* tetragonal Cs$_2$Te (cesium telluride) in P4$_2$/mnm, no. 136, nonmagnetic calculation: PBE formation energy per atom -0.95 eV atom⁻¹; vs measured: Cs2Te (Pnma): formation enthalpy -363 kJ/mol (at 298.15 K, by solution calorimetry)
* trigonal Mo$_5$RuH$_5$ in P3m1, no. 156: r2SCAN formation energy per atom 0.01 eV atom⁻¹
* rhombohedral CsYO$_2$ in R$\bar{3}$m, no. 166: PBE formation energy per atom -2.62 eV atom⁻¹
* orthorhombic C$_2$H$_2$N$_3$Cl in Cmc2$_1$, no. 36: r²SCAN+D4 formation energy per atom 0.17 eV atom⁻¹